First-principles data

crystal & space group & case & experiment & functional & remark & V/N [Å³ per atom] \\
\hline
NiAu3 & #123 & - & - & OFR2 & - & 15.4 \\
RbCsMgCl4 & #107 & - & - & r²SCAN & - & 30.3 \\
Zr3Ru3Ir3Al2In & #44 & - & - & r²SCAN & - & 16.0 \\
NbW3 & #71 & at 4 GPa & - & optB86b-vdW & - & 16.1 \\
KRhTeSe & #160 & - & - & r²SCAN & - & 25.6 \\
In4S4TeSe & #44 & - & - & r²SCAN & - & 31.8 \\
Cd2STe & #160 & - & - & r²SCAN & - & 30.1 \\
CsKAsH & #156 & - & - & GGA-PBEsol & - & 31.4 \\
GeS2 & #152 & -0.75% biaxial strain in the (0001) plane & unstrained GeS2 (I-42d): volume 22.88 Å³/atom (diffraction) & HISS & - & 22.6 \\
Cd3ZnSe4 & #215 & - & - & PBEsol+D3(BJ) & - & 25.7 \\
double perovskite Ba2ZnWO6 & - & - & volume 13.37 Å³/atom (diffraction) & r²SCAN & - & 13.4 \\
Zr3InN & #47 & - & - & SCAN & - & 18.6 \\
InAl2P3 & #44 & at 2 GPa & - & GFN1-xTB (tight binding) & - & 22.4 \\
CaSbAsO6 & #149 & - & - & r²SCAN & - & 12.4 \\
MnAuNi & #107 & - & - & r²SCAN & not the ground state & 14.1 \\
AlB4N5 & #82 & at 8 GPa & - & r²SCAN & - & 6.6 \\